When cubic rhenium trioxide (Pm3̄m, #221) (under uniaxial strain of -0.75% in the [110] direction) is calculated with PET-OMAD-S (machine-learned potential), the volume is 13.1 Å³/atom. When unstrained ReO3 (Pm-3m) is measured, the volume is 13.02 Å³/atom (diffraction).

When zinc-blende cadmium telluride (biaxial ε∥ = -1.2%, (001) plane) is calculated with PBEsol on HSE06 bands + spin-orbit coupling, the electron mobility at 300 K (mean over directions) is 1324 cm²/(V s), the electron mobility at 300 K (in the strained plane, on average) is 1326 cm²/(V s), the electron mobility at 300 K (normal to the strained plane) is 1319 cm²/(V s), the hole mobility at 300 K (mean over directions) is 126.9 cm²/(V s), the hole mobility at 300 K (in the strained plane, on average) is 137.8 cm²/(V s) and the hole mobility at 300 K (normal to the strained plane) is 105.3 cm²/(V s). As measured, unstrained CdTe (F-43m) has an electron mobility of 1100 cm²/(V s) (300 K) and a hole mobility of 100 cm²/(V s) (295 K).

When cubic strontium fluoride (Fm3̄m, #225) is calculated with DFT (PBEsol), the bulk modulus is 74 GPa. Experimentally, SrF2 (Fm-3m) has a bulk modulus of 71.4 GPa (adiabatic).

When CsCl-type MgRh is calculated with optB88-vdW, the volume is 15.3 Å³/atom. In the lab, it shows a volume of 14.88 Å³/atom (diffraction).

When delafossite copper aluminum oxide (R3̄m, #166) is calculated with DFT (PBEsol), the volume is 9.9 Å³/atom. When it is measured, the volume is 10.04 Å³/atom (diffraction).

We ran r2SCAN meta-GGA on HfNbCN (P3m1, #156) and found that its elastic constant C33 is 605.8 GPa, its elastic constant C44 is 111.9 GPa, its Drude plasma energy (mean over directions) is 3.130 eV, its Drude plasma energy (in the basal plane) is 2.651 eV, its Drude plasma energy (along c) is 3.916 eV and its resistivity times mean free path, ρλ (mean over directions) is 30.23 10⁻¹⁶ Ω m².

When InAlP₂ (P3m1, #156) (biaxial ε∥ = -0.8%, (0001) plane) is calculated with DFT (PBEsol), the longitudinal speed of sound in a polycrystal is 5.855 km/s, the transverse speed of sound in a polycrystal is 3.143 km/s and the elastic Debye temperature is 369.9 K.

We ran r2SCAN meta-GGA on NbW₂CN₂ (P6̄m2, #187) and found that its bulk modulus is 380 GPa.

When B3 beryllium telluride (under uniaxial strain of -1% in the [111] direction) is calculated with CHGNet 0.3.0 (machine-learned potential), the energy relative to the unstrained cell is 0.622 meV/atom and the uniaxial stress, positive in tension is -0.723 GPa.

We ran DFT (PBEsol) on HfZrTiN₃ (I4mm, #107) and found that its energy of formation is -1.88 eV/atom.

When B2 RhAl (Pm-3m) is calculated with rev-vdW-DF2, the volume is 13.3 Å³/atom.

We ran DFT (PBEsol) on periclase (magnesium oxide) (pressurized to 3 GPa) and found that its theoretical smallest direct gap is 4.852 eV. As measured, MgO (Fm-3m) at ambient pressure has a band gap of 7.8 eV (direct).

When SrAl₂Ge₂ (P3̄m1, #164) is calculated with DFT (PBEsol), the density is 4.202 g/cm³, the mean distance to the nearest neighbour is 2.672 Å, the lattice constant a is 4.215 Å, the lattice constant c is 7.369 Å and the mean distance from the Sr site to its 6 nearest neighbours is 3.142 Å. Experiment gives it a = 4.225, c = 7.448 Å (trigonal CaAl2Si2-type, 300 K, powder X-ray diffraction).

When HfZr3N4 (P4/mmm) is calculated with DFT (PBEsol), the bulk modulus is 273 GPa.

We ran optB88-vdW on LiMgPdSn (F4̄3m, #216) (remark: without LO-TO splitting) and found that its top optical phonon is 354 cm-1.

We ran PET-OMAD-S (machine-learned potential) on w-aluminum nitride (pressurized to 10 GPa) and found that its shear modulus (Hill average) is 119.1 GPa, its Young's modulus (Hill average) is 306.6 GPa, its elastic constant C11 is 427.0 GPa, its elastic constant C12 is 180.0 GPa, its elastic constant C13 is 138.3 GPa and its elastic constant C33 is 393.6 GPa. Measurements on AlN (P63mc) at ambient pressure find a shear modulus of 127 GPa (ceramic, hot pressed, 1% porosity) and a C33 of 388.5 GPa (single crystal, ultrasonic pulse-echo). Measurements on AlN (hexagonal, P63mc) at ambient pressure find a Young's modulus of 350 GPa (ceramic). Measurements on AlN (wurtzite, P63mc) at ambient pressure find a C11 of 411 GPa (single crystal, Brillouin scattering), a C12 of 149 GPa (298 K) and a C13 of 99 GPa (298 K).